Computed values

formula  symmetry  case  functional  remark  result  measured
Al2O3 (aluminium oxide)  R-3, No. 148  biaxially strained by -4.5% in the (0001) plane, cell otherwise fixed  rigid-ion Morse (force field)  -  total energy per atom referenced to zero strain 84.83 meV per atom; mean in-plane normal stress in the tension-positive convention -38.75 GPa  -
InGaS2  P3m1  -  PBE+D3(BJ)  -  CBM effective mass 0.16 m_0  -
Zn2Cd3Sn3O8  C2, No. 5  -  r²SCAN  -  CBM effective mass 0.91 m_0  -
Sr2HfPbO6  P4/m, No. 83  -  HSE06@PBE  -  computed Eg^dir 3.047 eV  -
Na2HCl  R-3m  +1% biaxial strain in the (0001) plane  GGA-PBEsol  -  total energy per atom referenced to zero strain 0.471 meV per atom; mean in-plane normal stress in the tension-positive convention 0.472 GPa  -
HfZrS3O  Immm, No. 71  ordered, space group Imm2, 57% unlike pairs  GGA-PBE  doubtful  CBM effective mass 0.34 m_0  -
ordered In0.2Ga0.6Al0.2N  Cm, No. 8  ε = +3% along [100], all other strain components zero  GGA-PBE  doubtful  hole effective mass (harmonic mean over directions) 0.350 m_0  -
ordered Cd0.25Hg0.75S0.25Te0.75  Pmm2, No. 25  +2.25% uniaxial strain parallel to [100]  GGA-PBE  -  total energy per atom referenced to zero strain 1.879 meV per atom; longitudinal stress in uniaxial tension (+) or compression (−) 0.759 GPa  -
ordered NaTa0.5Nb0.5O3  R3, No. 146  -  GGA-PBE  without LO-TO splitting  highest-frequency Γ mode without LO–TO splitting 766 cm^-1  -
ordered Cd0.6Hg0.4S0.4Te0.6  Cm, No. 8  -  PET-OMat-S (machine-learned potential)  -  ΔHf -0.34 eV/atom  -
ordered Ba0.5Sr0.5TiO3  Amm2, No. 38  -  r²SCAN  -  volume per atom 12.5 A^3/atom  -
CaMnBi2  P4/nmm  -  r²SCAN  not the ground state; doubtful: it includes the strain energy of another functional's geometry  ΔHf -0.40 eV/atom  -
CuFe2Se4  Fd-3m, No. 227  -  GGA-PBEsol  -  magnetization M 0.15 μB per atom  -
Sn3As4  P63/m, No. 176  -  PBE+D3(BJ)  -  density of states within about 0.4 eV of the Fermi energy 0.288 states/eV per atom  -
LiCa2BiO4  P4/mmm, No. 123  -  MACE-MPA-0 (machine-learned potential)  -  frequency of the lowest Γ-point optical mode (negative values denote imaginary frequencies) -206.5 cm^-1  -
Ti (titanium)  Fm-3m, No. 225  +3% biaxial strain parallel to (110)  GGA-PBE  -  D_calc 4.434 g/cm3; average nearest-neighbor distance 2.831 Å; minimum first-shell distance around Ti 2.831 Å; distance from titanium to the furthest atom in its first coordination sphere 2.992 Å; out-of-plane strain ε⊥ for the (110) orientation -2.549 %  unstrained Ti (α, hcp, P63/mmc): density = 4.507 g/cm³
MnAu2  I4/mmm, No. 139  P = 10 GPa  AM05  -  magnetization M 1.32 μB per atom  MnAu2 (tetragonal, I4/mmm) at ambient pressure: saturation moment per atom = 1.16 μB (in a saturating field, field-induced ferromagnetic state, extrapolated to infinite field and 0 K, magnetization)
M'-yttrium orthotantalate  P2/c, No. 13  -1% biaxial strain parallel to (010)  GGA-PBE  -  distance from yttrium to the furthest atom in its first coordination sphere 2.608 Å; out-of-plane strain ε⊥ for the (010) orientation 1.067 %  -
ordered GaSe0.75S0.25  R3m, No. 160  +1.6% biaxial strain parallel to (0001)  PBE+D3(BJ)  -  out-of-plane strain ε⊥ for the (0001) orientation -1.018 %  -
Zn3SO2  Cmc21, No. 36  +1% biaxial strain parallel to (001)  PET-OMat-S (machine-learned potential)  -  total energy per atom referenced to zero strain 1.694 meV per atom; mean in-plane normal stress in the tension-positive convention 1.798 GPa  -
K2NaAlF6 (dipotassium sodium aluminum hexafluoride)  Fm-3m, No. 225  -  r²SCAN  -  volume per atom 13.1 A^3/atom  volume = 13.36 Å³/atom (diffraction)
wurtzite cadmium(II) sulfide  -  -2.4% uniaxial strain parallel to [11-20]  GGA-PBEsol  -  unit-cell edge length a 4.141 Å; unit-cell edge length c 6.759 Å; D_calc 4.869 g/cm3; average nearest-neighbor distance 2.518 Å; minimum first-shell distance around S 2.518 Å; distance from sulfur to the furthest atom in its first coordination sphere 2.526 Å  unstrained CdS (greenockite, hexagonal, P63mc): density = 4.82 g/cm³; unstrained CdS (hexagonal, P63mc): a = 4.135, c = 6.749 Å
ordered Ta0.25Nb0.75Se2  P2/m, No. 10  biaxially strained by +1.5% in the (100) plane, cell otherwise fixed  r²SCAN  -  density of states within about 0.4 eV of the Fermi energy 0.625 states/eV per atom; total energy per atom referenced to zero strain 5.761 meV per atom; mean in-plane normal stress in the tension-positive convention 2.651 GPa  -
Fe3ScC  Pm-3m, No. 221  same cell size and shape as Fe3AlC  LDA  -  density of states within about 0.2 eV of the Fermi energy 1.136 states/eV per atom; maximum site-projected spin moment 0.001 μ_B  -